cubic ZrO<sub>2</sub> in #225 / MACE-MPA-0 (machine-learned potential) / volume: 11.4 Å³/atom; vs measured: volume 10.99 Å³/atom (diffraction)
ZnMgO<sub>2</sub> in #123, uniaxial [110] strain of +3% / HSE06@PBE / calculated band gap: 3.31 eV; vs measured: Mg0.5Zn0.5O (alloy): band gap 4.5 eV (film)
In<sub>2</sub>Pd<sub>8</sub>Se in #123 / PBE / volume: 17.0 Å³/atom
AlNbTiC in #187, P-6m2 chemical order, 0% hetero-pairs / PBEsol / energy of formation: -0.68 eV/atom
Ag2TaNbO6 in R-3 / MACE-MPA-0+D3(BJ) (machine-learned potential) / elastic constant C44: 63.56 GPa / Poisson's ratio (Hill average): 0.330 / longitudinal speed of sound in a polycrystal: 5.870 km/s / transverse speed of sound in a polycrystal: 2.954 km/s / elastic Debye temperature: 427.2 K
h-TiBaO<sub>3</sub>, [0001]–[1-100] shear strain: +2.25% / rigid-ion Morse (force field) / energy relative to the unstrained cell: 1.341 meV/atom / shear stress: 1.436 GPa
B2 MnNi, under 4 GPa / PBE / volume: 12.1 Å³/atom; vs measured: MnNi (Pm-3m) at ambient pressure: volume 13.23 Å³/atom (diffraction)
SnCdFe<sub>4</sub>Mn<sub>2</sub> in #166 / MACE-MPA-0 (machine-learned potential) / elastic constant C44: 35.77 GPa / Poisson's ratio (Hill average): 0.349 / longitudinal speed of sound in a polycrystal: 4.493 km/s / transverse speed of sound in a polycrystal: 2.165 km/s / elastic Debye temperature: 301.5 K
CGeSi14 in P-42m / optB88-vdW (remark: doubtful: it includes the strain energy of another functional's geometry) / energy of formation: 0.08 eV/atom
VWO<sub>4</sub> in #14, antiferromagnetic order between adjacent (001) planes / PBE / density of states within about 0.4 eV of the Fermi level: 0.591 states/eV per atom / largest spin moment on one atom: 1.582 μB / energy relative to the ferromagnetic start: 25.36 meV per V atom
tetragonal TiPbO<sub>3</sub>, (110) plane strained biaxially by +0.8% / mBJ / hole mass (harmonic mean over directions): 0.595 m_e
MoWS<sub>2</sub>Se<sub>2</sub> in #187, under biaxial strain of +3% in the (0001) plane, other dimensions fixed / GFN1-xTB (tight binding) (remark: doubtful: it relaxed to a cell whose proportions differ from the given one's by over 8%) / lowest optical phonon at the zone centre (negative if imaginary): 19.75 cm⁻¹